Boltzmann equation in r2SCAN+rVV10 gives ScBiS3 in R3m (temperature: 300) an average lattice thermal conductivity at 300 K from the Boltzmann transport equation with r2SCAN of 4.14 W/m-K, a lattice thermal conductivity along the least conductive direction at 300 K (dispersion-corrected r2SCAN) of 1.69 W/m-K, a r2SCAN Boltzmann-transport lattice thermal conductivity anisotropy (highest/lowest direction) at 300 K of 3.18, a mean relative phonon linewidth at 300 K (dispersion-corrected r2SCAN) of 2.2 % and a ratio of coherence conductivity κ_c to total lattice thermal conductivity κ_L at 300 K (BTE with the r2SCAN functional) of 3.00 %.
Boltzmann equation in r2SCAN predicts that Sr2AgSc2Ge2VO12 in I41/acd (temperature: 300) has an average lattice thermal conductivity at 300 K from the Boltzmann transport equation with r2SCAN of 1.74 W/m-K, a smallest principal value of the lattice thermal conductivity tensor at 300 K from the Boltzmann transport equation with r²SCAN of 1.61 W/m-K, a r2SCAN Boltzmann-transport lattice thermal conductivity anisotropy (highest/lowest direction) at 300 K of 1.24, a mean ratio of phonon line width to phonon frequency at 300 K (DFT-BTE, r2SCAN) of 2.78 % and a ratio of coherence conductivity κ_c to total lattice thermal conductivity κ_L at 300 K (BTE with the r2SCAN functional) of 42.34 %.
Boltzmann equation in r2SCAN gives ZnMg2N2 in I4/mmm (temperature: 300, grain: 20) an average lattice thermal conductivity at 300 K from the Boltzmann transport equation with r2SCAN of 46.73 W/m-K, a smallest principal value of the lattice thermal conductivity tensor at 300 K from the Boltzmann transport equation with r²SCAN of 45.04 W/m-K, a r2SCAN Boltzmann-transport lattice thermal conductivity anisotropy (highest/lowest direction) at 300 K of 1.06, a mean ratio of phonon line width to phonon frequency at 300 K (DFT-BTE, r2SCAN) of 0.66 %, a ratio of coherence conductivity κ_c to total lattice thermal conductivity κ_L at 300 K (BTE with the r2SCAN functional) of 0.40 % and a r2SCAN orientationally averaged lattice thermal conductivity κ_lat for 20 nm grains at 300 K of 11.5 W/m-K.
Boltzmann equation in r2SCAN gives HfSiO4 in I4_1/amd (temperature: 300) an average lattice thermal conductivity at 300 K from the Boltzmann transport equation with r2SCAN of 20.32 W/m-K, a smallest principal value of the lattice thermal conductivity tensor at 300 K from the Boltzmann transport equation with r²SCAN of 19.35 W/m-K, a r2SCAN Boltzmann-transport lattice thermal conductivity anisotropy (highest/lowest direction) at 300 K of 1.15, a mean ratio of phonon line width to phonon frequency at 300 K (DFT-BTE, r2SCAN) of 1.00 % and a ratio of coherence conductivity κ_c to total lattice thermal conductivity κ_L at 300 K (BTE with the r2SCAN functional) of 1.59 %. In the lab, it shows a thermal conductivity of 13.3 W/(m K) (polycrystal, 97.6% dense, 303 K, laser flash and hot disk).
Boltzmann equation in r2SCAN+rVV10 gives GaCuTeSe in Cc (temperature: 300) an average lattice thermal conductivity at 300 K from the Boltzmann transport equation with r2SCAN of 8.98 W/m-K, a smallest principal value of the lattice thermal conductivity tensor at 300 K from the Boltzmann transport equation with r²SCAN of 8.39 W/m-K, a r2SCAN Boltzmann-transport lattice thermal conductivity anisotropy (highest/lowest direction) at 300 K of 1.13, a mean ratio of phonon line width to phonon frequency at 300 K (DFT-BTE, r2SCAN) of 1.44 % and a ratio of coherence conductivity κ_c to total lattice thermal conductivity κ_L at 300 K (BTE with the r2SCAN functional) of 1.05 %.
Boltzmann equation in r2SCAN+rVV10 gives ScBiTe3 in Pnma (temperature: 300) an average lattice thermal conductivity at 300 K from the Boltzmann transport equation with r2SCAN of 1.00 W/m-K, a smallest principal value of the lattice thermal conductivity tensor at 300 K from the Boltzmann transport equation with r²SCAN of 0.47 W/m-K, a r2SCAN Boltzmann-transport lattice thermal conductivity anisotropy (highest/lowest direction) at 300 K of 3.72, a mean ratio of phonon line width to phonon frequency at 300 K (DFT-BTE, r2SCAN) of 2.15 % and a ratio of coherence conductivity κ_c to total lattice thermal conductivity κ_L at 300 K (BTE with the r2SCAN functional) of 6.69 %.
Boltzmann equation in r2SCAN gives ReNaN2 in P6_3/mmc (temperature: 300) an average lattice thermal conductivity at 300 K from the Boltzmann transport equation with r2SCAN of 69.90 W/m-K, a minimum over directions of the r2SCAN lattice thermal conductivity (LTC) at 300 K of 8.95 W/m-K, a maximum-to-minimum directional phonon thermal conductivity ratio at 300 K from the r²SCAN functional of 11.2, a mean fractional phonon linewidth ⟨Γ/ω⟩ at T = 300 K from r²SCAN of 0.5 % and a ratio of coherence conductivity κ_c to total lattice thermal conductivity κ_L at 300 K (BTE with the r2SCAN functional) of 0.10 %.
Boltzmann equation in r2SCAN+rVV10 predicts that pyrite-type MgTe2 in Pa-3 (temperature: 300) has an average lattice thermal conductivity at 300 K from the Boltzmann transport equation with r2SCAN of 4.40 W/m-K, a smallest principal value of the lattice thermal conductivity tensor at 300 K from the Boltzmann transport equation with r²SCAN of 4.40 W/m-K, a r2SCAN Boltzmann-transport lattice thermal conductivity anisotropy (highest/lowest direction) at 300 K of 1.00, a mean ratio of phonon line width to phonon frequency at 300 K (DFT-BTE, r2SCAN) of 1.55 % and a ratio of coherence conductivity κ_c to total lattice thermal conductivity κ_L at 300 K (BTE with the r2SCAN functional) of 2.15 %.
Boltzmann equation in r2SCAN gives SnKSb in P3m1 (temperature: 300) an average lattice thermal conductivity at 300 K from the Boltzmann transport equation with r2SCAN of 2.08 W/m-K, a smallest principal value of the lattice thermal conductivity tensor at 300 K from the Boltzmann transport equation with r²SCAN of 1.53 W/m-K, a r2SCAN Boltzmann-transport lattice thermal conductivity anisotropy (highest/lowest direction) at 300 K of 1.53, a mean ratio of phonon line width to phonon frequency at 300 K (DFT-BTE, r2SCAN) of 2.75 % and a ratio of coherence conductivity κ_c to total lattice thermal conductivity κ_L at 300 K (BTE with the r2SCAN functional) of 2.57 %.
Boltzmann equation in r2SCAN gives Ta4Pb3O13 in R3m (temperature: 300) an average lattice thermal conductivity at 300 K from the Boltzmann transport equation with r2SCAN of 1.94 W/m-K, a smallest principal value of the lattice thermal conductivity tensor at 300 K from the Boltzmann transport equation with r²SCAN of 1.70 W/m-K, a r2SCAN Boltzmann-transport lattice thermal conductivity anisotropy (highest/lowest direction) at 300 K of 1.21, a mean fractional phonon linewidth ⟨Γ/ω⟩ at T = 300 K from r²SCAN of 4.0 % and a ratio of coherence conductivity κ_c to total lattice thermal conductivity κ_L at 300 K (BTE with the r2SCAN functional) of 31.96 %.
Boltzmann equation in r2SCAN predicts that HgBe4Te5 in I-4m2 (temperature: 300) has an average lattice thermal conductivity at 300 K from the Boltzmann transport equation with r2SCAN of 4.18 W/m-K, a minimum over directions of the r2SCAN lattice thermal conductivity (LTC) at 300 K of 1.40 W/m-K, a maximum-to-minimum directional phonon thermal conductivity ratio at 300 K from the r²SCAN functional of 4, a mean fractional phonon linewidth ⟨Γ/ω⟩ at T = 300 K from r²SCAN of 1.5 % and a ratio of coherence conductivity κ_c to total lattice thermal conductivity κ_L at 300 K (BTE with the r2SCAN functional) of 2.82 %.
Boltzmann equation in r2SCAN predicts that half-Heusler PtYSb (temperature: 300) has an average lattice thermal conductivity at 300 K from the Boltzmann transport equation with r2SCAN of 4.18 W/m-K, a smallest principal value of the lattice thermal conductivity tensor at 300 K from the Boltzmann transport equation with r²SCAN of 4.18 W/m-K, a r2SCAN Boltzmann-transport lattice thermal conductivity anisotropy (highest/lowest direction) at 300 K of 1.00, a mean ratio of phonon line width to phonon frequency at 300 K (DFT-BTE, r2SCAN) of 1.27 % and a ratio of coherence conductivity κ_c to total lattice thermal conductivity κ_L at 300 K (BTE with the r2SCAN functional) of 1.13 %.